Computed values

Experiment gives CNI (R3m) a formation enthalpy of 166.2 kJ/mol (298 K). We ran r²SCAN+rVV10 on CNI (space group R3m) and found that its ΔH_f is 0.59 eV/atom. In experiments on ZrSiO4 (phase not stated), the formation enthalpy is -2036 kJ/mol (298 K). We ran r2SCAN meta-GGA on reidite (ZrSiO₄) and found that its ΔH_f is -3.35 eV/atom. When YIrP (yttrium iridium phosphide) (space group No. 109) is calculated with r2SCAN meta-GGA, the ΔH_f is -1.34 eV/atom. When CuScSe₂ (copper scandium selenide) (space group No. 156) is calculated with DFT (PBEsol), the ΔH_f is -1.11 eV/atom. We ran DFT (PBEsol) on BaRu₂Sb₂ (barium ruthenium antimonide) (space group No. 139) and found that its ΔH_f is -0.42 eV/atom. We ran r2SCAN meta-GGA on intermetallic MoGa₄ (space group No. 229) and found that its ΔH_f is -0.17 eV/atom. We ran r2SCAN meta-GGA on AlNb₁₂Ge₂Sb (space group No. 202) and found that its ΔH_f is -0.30 eV/atom. We ran DFT (PBEsol) on Ti2Os (space group Cmcm) and found that its ΔH_f is -0.51 eV/atom. When GeIr₂Se₃ (space group No. 4) is calculated with r²SCAN+rVV10, the ΔH_f is -0.45 eV/atom. When Hg₂Zn₃C₄N₄Cl₂ (space group No. 8) is calculated with r²SCAN+rVV10, the ΔH_f is 0.02 eV/atom. We ran r2SCAN meta-GGA on SrPtSi₃ (strontium platinum silicide) (space group No. 107) and found that its ΔH_f is -0.69 eV/atom. When HfSb (space group P63/mmc) is calculated with r2SCAN meta-GGA, the ΔH_f is -0.59 eV/atom. We ran r²SCAN+rVV10 on monoclinic TbO₂H and found that its ΔH_f is -2.93 eV/atom. We ran r²SCAN+rVV10 on GeTe₂ (space group No. 122) and found that its ΔH_f is -0.02 eV/atom. Experiment gives LiCaN (Pnma) a formation enthalpy of -217 kJ/mol (powder, high-temperature oxide melt drop solution calorimetry). When LiCaN (lithium calcium nitride) (space group No. 131) is calculated with r2SCAN meta-GGA, the ΔH_f is -0.76 eV/atom. When Au₃OI (space group No. 160) is calculated with r²SCAN+rVV10, the ΔH_f is 0.08 eV/atom.